- LaPd2As2 in I4/mmm: r²SCAN V/N 19.6 Å³ per atom
- TiRhAs in Pnma: r²SCAN V/N 14.9 Å³ per atom [experiment: volume = 14.88 Å³/atom (diffraction)]
- K2PdCl4 in P4/mmm: HSE V/N 30.4 Å³ per atom [experiment: volume = 28.77 Å³/atom (diffraction)]
- Li2AgBiSe3 in Cc: r²SCAN+rVV10 V/N 23.1 Å³ per atom
- HoAgSb2 in P4/nmm: GGA-PBEsol V/N 23.2 Å³ per atom
- Ba2CuAsF2 in R3m: r²SCAN V/N 22.5 Å³ per atom
- Tl2CaS2 in P-3m1: r²SCAN V/N 28.5 Å³ per atom
- Pt2HgBi in P-6m2: r²SCAN V/N 21.6 Å³ per atom
- MoO2F2·H2O in P21/m: r²SCAN V/N 13.4 Å³ per atom
- RhTe6Cl3 in R-3c: r²SCAN+D4 V/N 29.4 Å³ per atom
- skutterudite BaPt4Ge12: GGA-PBE V/N 20.0 Å³ per atom
- BaTaO2N in Cc: r²SCAN V/N 14.0 Å³ per atom
- YAgZnAsP in P3m1: r²SCAN V/N 20.2 Å³ per atom
- SbClF2 in Cm: HSE06+D3 V/N 22.0 Å³ per atom
- Hg2SO4 in C2/c: r²SCAN+D4 V/N 17.4 Å³ per atom [experiment: Hg2SO4 (P2/c): volume = 16.61 Å³/atom (diffraction)]
- ZnGa2P4 in P21/c: r²SCAN V/N 20.0 Å³ per atom
- fersmite (CaNb2O6): r²SCAN V/N 12.6 Å³ per atom [experiment: volume = 12.41 Å³/atom (diffraction)]
- Mg7Mo5Rh8 in P4/mmm: r²SCAN V/N 15.0 Å³ per atom
- TiW2B4 in Immm: GGA-PBEsol V/N 9.4 Å³ per atom
- ordered Hg0.5Cd0.5 in P6/mmm: r²SCAN V/N 25.1 Å³ per atom
- La4GeBr5 in C2/m: r²SCAN+rVV10 V/N 33.8 Å³ per atom
- LiClO2 in C2/m: r²SCAN+rVV10 V/N 14.7 Å³ per atom [experiment: LiClO2 (P42/ncm): volume = 14.35 Å³/atom (293 K, diffraction)]
- MgHgIn in Pmma: r²SCAN V/N 23.1 Å³ per atom
- MgBe2Cl6 in C2/c: r²SCAN V/N 20.8 Å³ per atom